Computed values

[r2SCAN] B₅P₃AsSb (R3m, No. 160): density = 4.285 g/cm³, mean distance to the nearest neighbour = 2.000 Å, lattice constant a = 3.350 Å, lattice constant c = 41.10 Å, mean distance from the B site to its 4 nearest neighbours = 2.054 Å
[PBEsol] CsPdBr₃ (C2/m, No. 12), under biaxial strain of +4.5% in the (100) plane, other dimensions fixed: theoretical band gap = 1.30 eV
[HSE06+BSE] CsRbLa2O4 (P-6m2): refractive index at 589 nm with excitons = 2.055
[r2SCAN] WPt₃ (Pm3̄m, No. 221), using the WNi₃ cell parameters: density of states within about 0.2 eV of the Fermi level = 1.062 states/eV per atom, mean Fermi velocity = 4.222 10⁵ m/s
[LAK] Ta (Im-3m), +2.25% shear strain between [110] and [001]: theoretical band gap = 0.00 eV [observed: unstrained Ta (Im-3m): band gap = 0 eV (a metal, no gap)]
[PBEsol] LaMg₄Ge₃ (P4/mmm, No. 123), using the SrMg₄Ge₃ cell parameters: density of states within about 0.2 eV of the Fermi level = 0.329 states/eV per atom
[PBEsol] K4SiGeSb4 (I222): theoretical band gap = 0.34 eV
[LDA] Sc₂SnTe (R3m, No. 160): density of states within about 0.2 eV of the Fermi level = 0.633 states/eV per atom, mean Fermi velocity = 2.936 10⁵ m/s
[PET-OMAD-S (machine-learned potential)] Cu₂CdSiSe₂Te₂ (Fmm2, No. 42): volume = 24.6 Å³ per atom
[BEEF-vdW] rock-salt MgO, biaxial ε_∥ = +1.2%, (110) plane: energy relative to the unstrained cell = 2.834 meV/atom, mean in-plane stress, positive in tension = 4.174 GPa
[HSE06] Mg₄CuTl (I422, No. 97): density of states within about 0.2 eV of the Fermi level = 0.374 states/eV per atom
[HSEsol] Y₃Zn₂Ga (P4/mmm, No. 123): density of states within about 0.2 eV of the Fermi level = 0.578 states/eV per atom